DFT results

With PBEsol0, we obtain for Rb3BAs2 (space group C2/c) (under 1.5 GPa pressure) a calculated electronic band gap of 2.9 eV.

Calculations on CdSiN2 (space group I-42d) (-2.4% biaxial strain in the (001) plane) with optB88-vdW yield an energy difference ΔE with respect to the unstrained lattice of 9.661 meV/atom and an average in-plane stress (σ_xx + σ_yy)/2 (tensile > 0) of -5.469 GPa.

Calculations on Ta2NbSn2 (space group P4/mbm) with GGA-PBEsol yield a mean atomic volume of 19 Å³/atom.

With r²SCAN, we obtain for NaCuHgHfSSe3 (space group P1) (remark: without LO-TO splitting) a highest optical phonon frequency at Γ of 354 1/cm.

With HSE, we obtain for TiNiP (space group P63/mmc) an elastic constant C33 of 245.6 GPa, an elastic constant C44 of 94.17 GPa, a ν_VRH of 0.292, a longitudinal acoustic velocity (polycrystalline average) of 7.279 km/s, a transverse elastic wave velocity in the polycrystal of 3.945 km/s and a Debye temperature (elastic) of 558.4 K.

Calculations on CsZn4P2As (space group P4/mmm) with MACE-MPA-0 (machine-learned potential) yield a mean atomic volume of 23 Å³/atom.

Calculations on Co3PtMn4 (space group Im-3m) with MS0 yield a magnetic moment of 2.2 μB/atom.

With CAM-B3LYP, we obtain for NaAlAsH (space group P63mc) an elastic constant C33 of 45.13 GPa, an elastic constant C44 of 18.32 GPa, a ν_VRH of 0.224, a longitudinal acoustic velocity (polycrystalline average) of 5.175 km/s, a transverse elastic wave velocity in the polycrystal of 3.087 km/s and a Debye temperature (elastic) of 383.4 K.

Calculations on HfCoCuAl (space group Pmm2) with GGA-PBEsol (remark: without LO-TO splitting) yield a highest optical phonon frequency at Γ of 350 1/cm.

With HSE, we obtain for RaCd2Sb2 (space group P-3m1) (remark: without LO-TO splitting) a highest optical phonon frequency at Γ of 132 1/cm.

With EAM (force field), we obtain for TiAg (space group P4/mmm) a mean atomic volume of 18 Å³/atom. Experiment gives TiAg (P4/mmm) a volume of 17.17 Å³/atom (diffraction).

With WC, we obtain for Bi2SiO5 (space group Cmc21) a calculated direct gap E_g,dir of 2.760 eV.

With rev-vdW-DF2, we obtain for PtSe2 (space group R-3m) a mean atomic volume of 23 Å³/atom. As measured, PtSe2 (P-3m1) has a volume of 20.18 Å³/atom (diffraction).

With GGA-PBEsol, we obtain for CsK3Se2 (space group P-4m2) (remark: without LO-TO splitting) a highest optical phonon frequency at Γ of 134 1/cm.

Calculations on ZrGeO4 (space group I41/amd) with MACE-MPA-0 (machine-learned potential) yield an isotropic shear modulus μ (Hill approximation) of 76.67 GPa, a polycrystalline Young's modulus (Hill) of 202.6 GPa, an elastic constant C11 of 321.0 GPa, an elastic constant C12 of 69.30 GPa, an elastic constant C13 of 135.8 GPa and an elastic constant C33 of 407.3 GPa.

With r²SCAN, we obtain for LaHfPd2Ga2 (space group P-3m1) a ρλ figure of merit for c-axis transport of 17.48 10⁻¹⁶ Ω m².